Computed values

zirconium niobium nitride (ZrNbN₂) (No. 123) (under +1.12% shear between [110] and [001]) was studied in HSE06 hybrid DFT, where its calculated Eg equals 0.0 eV.
In2AlGaSbAs3 (Cm) was studied in r2SCAN meta-GGA, where its calculated Eg equals 0.2 eV.
LiCuInAlS4 (I-4) was studied in HSE06 hybrid DFT, where its calculated Eg equals 2.8 eV.
Experimentally, WTe2 (1T' monolayer, Pmn21) has a band gap of 0.06 eV (monolayer, film, ARPES). 2H-WTe2 (P63/mmc) was studied in evGW0@PBEsol, where its calculated Eg equals 1.2 eV.
potassium lithium cadmium oxide (KLiCdO₂) (No. 156) was studied in optB86b-vdW, where its calculated Eg equals 1.3 eV.
Within HSE06 hybrid DFT, the Sc-Hf-In compound Sc₂HfIn₃ (No. 123) is found to have a calculated Eg of 0.0 eV.
Within HSE06 hybrid DFT, silver lead chloride (Ag₂PbCl₄) (No. 12) (keeping the Ag₂PbBr₄ lattice) is found to have a calculated Eg of 3.9 eV.
Within HISS, ordered BeSn₀.₅Si₀.₅As₂ (No. 82) ((110) biaxial strain, ε = -1.6%) is found to have a calculated Eg of 1.5 eV.